Computed values

| compound | symmetry | case | functional | result | experiment |
|---|---|---|---|---|---|
| cubic perovskite rubidium trifluorozincate | - | under biaxial strain of +0.5% in the (111) plane | HSE06@PBE | computed band gap 6.03 eV | - |
| W3MoSi8 | C2/m | +3% biaxial strain in the (010) plane | PBEsol | longest distance from Si to its first shell of neighbours 2.711 Å; strain normal to the (010) plane -0.994 % | - |
| Sc<sub>2</sub>CO | P-6m2 | - | PBE | volume 14.2 Å³ per atom | - |
| ordered AlSe<sub>0.75</sub>S<sub>0.25</sub> | P3m1 | - | r²SCAN+D3(BJ) | electron effective mass 0.49 electron masses | - |
| In2GaPAs2 | Imm2 | +0.5% biaxial strain in the (100) plane | MACE-MPA-0 (machine-learned potential) | volume 26.8 Å³ per atom | - |
| Au2I3 | R-3c | - | PBE | formation energy -0.03 eV per atom | - |
| BaMgHfZrO<sub>6</sub> | I-4 | - | r2SCAN | density 6.654 g/cm³; mean distance to the nearest neighbour 2.161 Å; lattice constant a 5.651 Å; lattice constant c 8.241 Å; mean distance from the Mg site to its 4 nearest neighbours 2.237 Å | - |
| GeSi<sub>2</sub>N<sub>4</sub> | R3m | uniaxial [0001] strain of +3% | GFN1-xTB (tight binding) | computed band gap 2.29 eV | - |
| HfSTe | - | two-dimensional (2D) nanosheet | r2SCAN | electron affinity 4.62 eV | - |
| BaTi2HfO6 | P4/mmm | on the lattice of SrTi2HfO6 | PBE | mean distance to the nearest neighbour 2.070 Å; mean distance from the Ba site to its 12 nearest neighbours 2.897 Å | - |
| ordered Mg<sub>0.5</sub>Zn<sub>0.5</sub>S<sub>0.5</sub>Se<sub>0.5</sub> | Pmm2 | uniaxial [001] strain of +1% | PBE | hole mass (harmonic mean over directions) 0.443 m_e; energy relative to the unstrained cell 0.263 meV/atom; uniaxial stress, positive in tension 0.409 GPa | - |
| ordered Ge<sub>0.25</sub>Si<sub>0.75</sub>O<sub>2</sub> | P2/m | under biaxial strain of +1% in the (001) plane | PBEsol | hole mass (harmonic mean over directions) 1.285 m_e | - |
| PbCaRu<sub>2</sub>O<sub>6</sub> | I-42m | - | PBE | formation energy -1.37 eV per atom | - |
| boron nitride (BN) | - | two-dimensional (2D) nanosheet | r2SCAN | electron affinity 0.80 eV | - |
| TaWSe<sub>4</sub> | C2/m | under biaxial strain of -1.5% in the (100) plane | PBE+D3(BJ) | volume 20.0 Å³ per atom | - |
| In<sub>2</sub>GaP<sub>3</sub> | I-4m2 | under biaxial strain of -2% in the (001) plane | HSE06@PBE | computed smallest direct gap 1.647 eV | - |
| Mn3ZnN | Pm-3m | -2% biaxial strain in the (001) plane | PBEsol | volume 10.0 Å³ per atom | unstrained Mn3ZnN (Pm-3m): volume = 11.88 Å³/atom (diffraction) |
| NbV<sub>2</sub>Si<sub>6</sub> | C222 | - | PBE | lattice constant a 4.691 Å; lattice constant b 8.052 Å; lattice constant c 6.457 Å; density 4.947 g/cm³; mean distance to the nearest neighbour 2.511 Å | - |
| Sc<sub>5</sub>AlN<sub>6</sub> | P-6m2 | - | r²SCAN+rVV10 | formation energy -1.97 eV per atom | - |
| ordered BaZr<sub>0.5</sub>Ti<sub>0.5</sub>O<sub>3</sub> | Fm-3m | initially in the Fm-3m phase | SevenNet-0 (machine-learned potential) | formation energy -3.20 eV per atom | - |
| TaTiW2 | F-43m | - | SevenNet-0 (machine-learned potential) | lowest optical phonon at the zone centre (negative if imaginary) 81.64 cm⁻¹ | - |
| GeSi3C3Sn | P3m1 | - | PBEsol | density of states within about 0.2 eV of the Fermi level 0.157 states/eV per atom | - |
| VTaSe<sub>4</sub> | P-6m2 | under biaxial strain of -1% in the (0001) plane | PBE+D3(BJ) | lattice constant a 3.334 Å; lattice constant c 12.52 Å; density 7.552 g/cm³; mean distance to the nearest neighbour 2.535 Å; shortest distance from V to its first shell of neighbours 2.491 Å; longest distance from V to its first shell of neighbours 2.491 Å | - |
| tetragonal tungsten silicide | I4/mmm | - | PBEsol | volume 13.3 Å³ per atom | volume = 13.48 Å³/atom (diffraction) |